| compound | symmetry | theory | remark | ω_max(Γ) [1/cm] | observed |
|---|---|---|---|---|---|
| CoS6F2 | P-1 | r2SCAN+rVV10 | has imaginary modes; without LO-TO splitting | 491 | - |
| Rb4CdCl6 | R-3c | r2SCAN+rVV10 | without LO-TO splitting | 221 | - |
| FeV2O6 | C2/m | r2SCAN+U | without LO-TO splitting | 926 | - |
| TiTaO4 | Cmm2 | r2SCAN+U | has imaginary modes; without LO-TO splitting | 849 | - |
| Co21Ga2B6 | Fm-3m | r²SCAN | without LO-TO splitting | 576 | - |
| α-PbO2-type GeO2 | Pbcn | r²SCAN | without LO-TO splitting | 821 | GeO2 (rutile, P42/mnm): highest zone-centre phonon = 870 cm⁻¹ (single crystal, nonpolarized backscattering Raman) |
| Cu5F8 | C2/m | r²SCAN | has imaginary modes; without LO-TO splitting | 456 | - |
| dwornikite (NiSO4·H2O) | - | r2SCAN+U | without LO-TO splitting | 3255 | - |